First-principles data

monoclinic Co<sub>3</sub>SiGe<sub>3</sub> [Cm]
functional: SG4
mean atomic volume: 13.2 Å^3/atom

orthorhombic NbPt<sub>3</sub> [Pmmn]
functional: BEEF-vdW
mean atomic volume: 16.1 Å^3/atom
experiment: NbPt3 (P21/m): volume = 15.35 Å³/atom (diffraction)